Crystal; Space group; Method; Remark; Net magnetic moment per formula unit [μB]; Largest atomic moment [μB]; lab value
orthorhombic V4P3; Cmcm, #63; r2SCAN+rVV10//rev-vdW-DF2; only collinear orders in a small cell were searched; 0.00; 0.84; -
orthorhombic iridium tetrafluoride; Fdd2, #43; r2SCAN+rVV10//rev-vdW-DF2; "open d shells are described poorly without a U; only collinear orders in a small cell were searched"; 1; 0.68; -
monoclinic heptascandium decachloride; C2/m, #12; optB88-vdW//rev-vdW-DF2; "has imaginary modes; open d shells are described poorly without a U; only collinear orders in a small cell were searched"; 0.10; 0.10; -
orthorhombic platinum hexafluoride; -; r2SCAN+rVV10//rev-vdW-DF2; "open d shells are described poorly without a U; only collinear orders in a small cell were searched"; 2; 0.85; -
cubic Nb2F5; Im-3m, #229; optB88-vdW//rev-vdW-DF2; "has imaginary modes; open d shells are described poorly without a U; only collinear orders in a small cell were searched"; 0.33; 0.12; -
rhombohedral vanadium(III) chloride; R-3, #148; r2SCAN+rVV10//rev-vdW-DF2; "has imaginary modes; open d shells are described poorly without a U; only collinear orders in a small cell were searched"; 2; 1.85; -
O1-cobalt dioxide; -; RPBE//rev-vdW-DF2; "has imaginary modes; open d shells are described poorly without a U; only collinear orders in a small cell were searched"; 0.90; 0.67; -
orthorhombic dicobalt silicide; -; RPBE//rev-vdW-DF2; "a lower electronic state may exist; only collinear orders in a small cell were searched"; 0.64; 0.44; -
trigonal cobalt bromide; P-3m1, #164; r2SCAN+rVV10//rev-vdW-DF2; "open d shells are described poorly without a U; only collinear orders in a small cell were searched"; 3; 2.59; ordered moment = 2.8 μB (for Co, neutron diffraction)
CdCl2-type nickel(II) chloride; R-3m, #166; optB88-vdW//rev-vdW-DF2; "open d shells are described poorly without a U; only collinear orders in a small cell were searched"; 0.00; 1.46; ordered moment = 2.11 μB (for Ni)
hexagonal molybdenum triiodide; P63/mcm, #193; RPBE//rev-vdW-DF2; "has imaginary modes; open d shells are described poorly without a U; only collinear orders in a small cell were searched"; 0.00; 2.08; -